First-principles data

DFT-PBE run on palmierite-type tribasic barium phosphate finished: net magnetic moment = 0.00 μB per atom
DFT (r2SCAN) run on hexagonal GdCl₃ (gadolinium trichloride) [P6₃/mmc] finished: net magnetic moment = 1.75 μB per atom [expt.: GdCl3 (P63/m): saturation moment per atom 1.75 μB]
r²SCANh run on trigonal Li₂SiF₆ (lithium silicofluoride) [P312] finished: net magnetic moment = 0.00 μB per atom
DFT-PBE run on tetragonal Ta₂NbSi [I4̄] finished: net magnetic moment = 0.00 μB per atom
DFT (r2SCAN) run on CoOsBe4 [P321] finished: net magnetic moment = 0.09 μB per atom
r²SCANh run on cubic TiRhZnAl [F4̄3m] finished: net magnetic moment = 0.00 μB per atom
DFT (r2SCAN) run on monoclinic K₂Ca₃Ge₈ [C2/m] finished: net magnetic moment = 0.00 μB per atom
DFT (r2SCAN) run on Rb2MnSe2 [Ibam] finished: net magnetic moment = 0.00 μB per atom
DFT (r2SCAN) run on rhombohedral Sm₂Mg₃Zn [R3̄m] (remark: 4f moments left out) finished: net magnetic moment = 0.00 μB per atom
r²SCAN+U run on tetragonal FePaO₄ [I4₁/amd] finished: net magnetic moment = 0.00 μB per atom
DFT (r2SCAN) run on orthorhombic CsRbLiI₃ [Cmcm] finished: net magnetic moment = 0.00 μB per atom
r²SCAN+rVV10 run on hexagonal TlF (thallium monofluoride) [P6₃/mmc] finished: net magnetic moment = 0.00 μB per atom
r²SCAN+rVV10 run on LiTaAs2 [I-42d] finished: net magnetic moment = 0.00 μB per atom
r²SCAN+rVV10 run on HgSnPo [P4/nmm] finished: net magnetic moment = 0.00 μB per atom
DFT (r2SCAN) run on B2C2N [I41/amd] finished: net magnetic moment = 0.00 μB per atom
r²SCANh run on cubic Ca₂TiO₄ [Fd3̄m] finished: net magnetic moment = 0.00 μB per atom
DFT-PBE run on CaSeO4 [I41/a] finished: net magnetic moment = 0.00 μB per atom
DFT (r2SCAN) run on KScBr4 [P2/c] finished: net magnetic moment = 0.00 μB per atom
DFT (r2SCAN) run on triclinic LiV₃S₆ [P1̄] finished: net magnetic moment = 0.00 μB per atom
DFT (r2SCAN) run on cubic CaEuSi₂O₆ [Fm3̄m] finished: net magnetic moment = 0.70 μB per atom
DFT (r2SCAN) run on tetragonal MnCoGa₂ [I4/mmm] finished: net magnetic moment = 0.00 μB per atom [expt.: MnCoGa2 (Fm-3m): saturation moment per atom 0.335 μB (5 K, magnetometry)]
r²SCAN+rVV10 run on trigonal MnTaTe₄ [P3̄m1] (remark: the magnetic order is undecided) finished: net magnetic moment = 0.55 μB per atom
hybrid DFT (HSE06) run on tetragonal Zn₃As₂ (trizinc diarsenide) [P4̄m2] finished: net magnetic moment = 0.00 μB per atom
DFT-PBE run on cubic TaFeRu₂ [Fm3̄m] finished: net magnetic moment = 1.15 μB per atom